Simulation summary

Ni2In-type Co$_2$Ge / GGA-PBE / lattice constant a 4.000 Å / lattice constant c 5.006 Å / density 9.120 g/cm³ / mean distance to the nearest neighbour 2.374 Å [expt.: a = 3.92, c = 5 Å (NiAs type), density 8.91 g/cm³ (hexagonal, theoretical)]
Na$_2$PO$_8$Cl (P3, No. 143), -1.5% uniaxial strain along [0001] / GGA-PBEsol / lattice constant a 5.961 Å / lattice constant c 10.14 Å / density 1.279 g/cm³ / mean distance to the nearest neighbour 1.615 Å / shortest distance from Cl to its first shell of neighbours 1.454 Å / longest distance from Cl to its first shell of neighbours 1.454 Å
TiSn$_2$S$_3$Se$_3$ (P3m1, No. 156), -0.8% biaxial strain in the (0001) plane / r2SCAN+D3(BJ) / lattice constant a 3.626 Å / lattice constant c 18.16 Å / density 4.965 g/cm³ / mean distance to the nearest neighbour 2.574 Å / shortest distance from Ti to its first shell of neighbours 2.567 Å / longest distance from Ti to its first shell of neighbours 2.568 Å
AlB$_3$P$_4$ (P$\bar{4}$3m, No. 215) / LDA / lattice constant a 4.752 Å / density 2.836 g/cm³ / mean distance to the nearest neighbour 2.036 Å / shortest distance from Al to its first shell of neighbours 2.214 Å / longest distance from Al to its first shell of neighbours 2.214 Å
CuO2 (Fd-3m), at 2 GPa / GGA-PBE / lattice constant a 8.196 Å / density 4.610 g/cm³ / mean distance to the nearest neighbour 1.938 Å / shortest distance from Cu to its first shell of neighbours 1.938 Å / longest distance from Cu to its first shell of neighbours 1.938 Å / change in volume -2.874 %
Mg$_2$LaNi$_9$ (R$\bar{3}$m, No. 166) / GGA-PBEsol / lattice constant a 4.830 Å / lattice constant c 23.45 Å / density 7.526 g/cm³ / mean distance to the nearest neighbour 2.483 Å [expt.: a = 4.924, c = 23.875 Å (single crystal, single-crystal X-ray diffraction), density 7.11 g/cm³]
Ba2TiSnO6 (Fm-3m), at 4 GPa / GGA-PBEsol / lattice constant a 8.042 Å / density 6.861 g/cm³ / mean distance to the nearest neighbour 2.148 Å / shortest distance from Ti to its first shell of neighbours 1.962 Å / longest distance from Ti to its first shell of neighbours 1.962 Å / change in volume -2.251 %
KNaCo$_4$Se$_4$ (C2/m, No. 12) / GGA-PBE / lattice constant a 13.43 Å / lattice constant b 3.864 Å / lattice constant c 7.715 Å / density 5.300 g/cm³ / mean distance to the nearest neighbour 2.533 Å / β of the conventional cell 106.1 °
ErFe₈Al₄ (No. 139) / GGA-PBE / lattice constant a 8.468 Å / lattice constant c 4.935 Å
Pt$_3$Fe (P4/mmm, No. 123), +2.4% biaxial strain in the (001) plane / GGA-PBE / lattice constant a 4.012 Å / lattice constant c 3.762 Å / density 17.58 g/cm³ / mean distance to the nearest neighbour 2.750 Å / shortest distance from Pt to its first shell of neighbours 2.750 Å / longest distance from Pt to its first shell of neighbours 2.837 Å [expt.: unstrained Pt3Fe (isoferroplatinum, Pm-3m): density 18.41 g/cm³ (calculated from X-ray cell)]
Zn2SSe (P3m1), -1.2% biaxial strain in the (0001) plane / r²SCAN / lattice constant a 3.858 Å / lattice constant c 25.75 Å / density 4.838 g/cm³ / mean distance to the nearest neighbour 2.361 Å / shortest distance from Se to its first shell of neighbours 2.405 Å / longest distance from Se to its first shell of neighbours 2.448 Å
NbW3S8 (Pmm2) / PBE+D3(BJ) / lattice constant a 3.193 Å / lattice constant b 11.98 Å / lattice constant c 5.536 Å / density 7.063 g/cm³ / mean distance to the nearest neighbour 2.413 Å
Ruddlesden-Popper Sr$_2$TiO$_4$ (I4/mmm, No. 139) / r²SCAN / lattice constant a 3.889 Å / lattice constant c 12.59 Å / density 5.011 g/cm³ / mean distance to the nearest neighbour 2.109 Å / shortest distance from Ti to its first shell of neighbours 1.944 Å / longest distance from Ti to its first shell of neighbours 1.987 Å [expt.: a = 3.89, c = 12.609 Å (tetragonal Ruddlesden-Popper n=1, ceramic, powder XRD), density 4.7 g/cm³]
Ta (Im-3m), at 5 GPa / GGA-PBE / lattice constant a 3.289 Å / density 16.90 g/cm³ / mean distance to the nearest neighbour 2.848 Å / shortest distance from Ta to its first shell of neighbours 2.848 Å / longest distance from Ta to its first shell of neighbours 2.848 Å / change in volume -2.425 % [expt.: Ta (Im-3m) at ambient pressure: density 16.6 g/cm³ (bulk); Ta (cubic, Im-3m) at ambient pressure: a = 3.303 Å]
TiNbSi2 (Immm) / GGA-PBEsol / lattice constant a 3.537 Å / lattice constant b 4.475 Å / lattice constant c 7.504 Å / density 5.507 g/cm³ / mean distance to the nearest neighbour 2.566 Å / shortest distance from Si to its first shell of neighbours 2.554 Å
TiSiO$_4$ (I4$_1$md, No. 109) / GGA-PBE / lattice constant a 6.249 Å / lattice constant c 5.746 Å / density 4.143 g/cm³ / mean distance to the nearest neighbour 1.803 Å / shortest distance from O to its first shell of neighbours 1.753 Å / longest distance from O to its first shell of neighbours 1.979 Å